Compound  Space group  Case  Theory  Result  expt.
Cu1 Ni1 Si1  F4̄3m, #216  neutral Si monovacancy, calculated in a cell of 24 atoms  DFT-PBEsol  mean outward shift of the defect site's first shell of neighbours -0.025 Å; largest shift of a host atom 0.028 Å  -
Ge1 Hf2 O8 Si1  I4̄, #82  neutral O monovacancy (next to 1 Ge), 24-atom supercell, elemental reference states  SevenNet-0+D3(BJ) (machine-learned potential)  defect formation energy 4.3 eV  -
Pb2SSe  R-3m  neutral S vacancy, 28-atom cell  DFT-PBEsol  mean outward shift of the defect site's first shell of neighbours -0.056 Å; largest shift of a host atom 0.063 Å  -
CrVO4-type InVO₄  -  -  DFT (r2SCAN)  calculated band gap 3.4 eV  -
monoclinic ZrO2  P21/c  (010) surface, 10.4 Å film  PBE0@PBE  calculated smallest direct gap 4.190 eV  bulk ZrO2 (monoclinic, P21/c): smallest direct gap = 5.3 eV (electron energy loss spectroscopy)
Co1 Ge1 Pt1 Si1  P2₁, #4  (001) facet, 11.0 Å thick  DFT-PBEsol  surface energy 1.1 J/m²  -
wurtzite Si₀.₅Ge₀.₅  P6₃mc, #186  -  GFN1-xTB (tight binding)  volume 23 Å³ per atom  -
Ge2 Ni1 Ru1  P4/mmm, #123  (110) facet, 4.3 Å thick  DFT (r2SCAN)  calculated band gap 0.0 eV  -